Calculated properties

When Au3Sc3S3Te2Se in Cm (on the lattice of Au3In3S3Te2Se) is calculated with HSE06, the calculated direct band gap is 0.166 eV.
When triclinic C16H4Cl4N4 in #2 is calculated with r2SCAN50, the calculated direct band gap is 4.433 eV.
When tetragonal TiGeO4 in #82 (+1.5% biaxial strain in the (001) plane, other dimensions held) is calculated with HSE06, the calculated direct band gap is 6.331 eV.
We ran HSEsol on orthorhombic Sc2Se3 in #70 (+2% biaxial strain in the (001) plane, other dimensions held) and found that its calculated direct band gap is 1.502 eV. Experiment gives unstrained Sc2Se3 (Fddd) a band gap of 2.13 eV.
We ran B3LYP on orthorhombic ordered In0.2Al0.8As0.2Sb0.8 in #44 and found that its calculated direct band gap is 1.902 eV.
We ran DSH on triclinic C6H12N2PdS4 in #2 and found that its calculated direct band gap is 5.046 eV.
We ran r2SCANh on rhombohedral InGaZnO4 in #160 and found that its calculated direct band gap is 2.621 eV. Experimentally, InGaZnO4 (R-3m) has a band gap of 3.27 eV (powder, optical gap).
When PbMg2Se2Te in Immm is calculated with B3PW91, the calculated direct band gap is 2.256 eV.
We ran LC-ωPBE on monoclinic La2Si2O7 in #12 (at 10 GPa) and found that its calculated direct band gap is 11.98 eV and its median optical transition energy E_med is 18.59 eV.
When cubic PbHfO3 in #221 is calculated with HSE06, the calculated direct band gap is 3.549 eV and the median optical transition energy E_med is 7.319 eV. Experimentally, PbHfO3 (perovskite, Pbam) has a band gap of 3.4 eV (optical measurement).
We ran DD-r2SCANH on orthorhombic CaB4O7 in #63 (+3.6% biaxial strain in the (001) plane) and found that its calculated direct band gap is 10.20 eV.
We ran HLE17 on monoclinic Sb2STe2 in #10 (-2% uniaxial strain along [010]) and found that its calculated direct band gap is 0.661 eV.
We ran r2SCAN on orthorhombic In4GaB2P7 in #44 and found that its calculated direct band gap is 0.471 eV.
When orthorhombic Mg2AsN3 in #36 (+1.12% shear strain between [100] and [001]) is calculated with r2SCAN, the calculated direct band gap is 3.429 eV.
When tetragonal Cu2ZnGeS4 in #111 is calculated with HSE06, the calculated direct band gap is 1.425 eV. In the lab, Cu2ZnGeS4 (Pmn21) shows a smallest direct gap of 2.38 eV (300 K, electrolyte electroreflectance).
We ran r2SCAN0 on Li2O in Pnma and found that its calculated direct band gap is 8.920 eV.
When triclinic C26H18Se2 in #2 is calculated with TASK, the calculated direct band gap is 2.330 eV.
When trigonal ordered Mg0.125Zn0.875S0.875Se0.125 in #156 (on the lattice of CdZn7S7Se) is calculated with HSE06, the calculated direct band gap is 2.866 eV and the median optical transition energy E_med is 7.377 eV.
We ran HSE06+D3 on rhombohedral C4Br6 in #166 (at 4.5 GPa) and found that its calculated direct band gap is 3.638 eV and its mh* (harmonic average over directions) is 0.989 mₑ.
When Rb3NaAu2Sb2 in Pm is calculated with HSE06, the calculated direct band gap is 1.398 eV and the mh* (harmonic average over directions) is 1.282 mₑ.
When rhombohedral Sb2SeTe2 in #160 is calculated with HSE06, the calculated direct band gap is 0.492 eV. In experiments on Sb2SeTe2 (alloy, R-3m), the band gap is 0.42 eV (98 K, FTIR).
When triclinic TlC4O2F2 in #2 (-1.5% uniaxial strain along [010]) is calculated with HSE06 (remark: doubtful: it relaxed to a cell whose proportions differ from the given one's by over 8%), the calculated direct band gap is 4.554 eV, the strain energy is 0.216 meV atom⁻¹ and the applied uniaxial stress (σ > 0 for tension) is -0.179 GPa.
We ran r2SCANh on tetragonal Cu2CrSe4 in #121 (+1% uniaxial strain along [001]) and found that its calculated direct band gap is 0.986 eV.
When triclinic ordered CuZn0.5Cd0.5GaS3 in #1 (+2.4% biaxial strain in the (001) plane) is calculated with evGW0@PBEsol, the calculated direct band gap is 1.130 eV.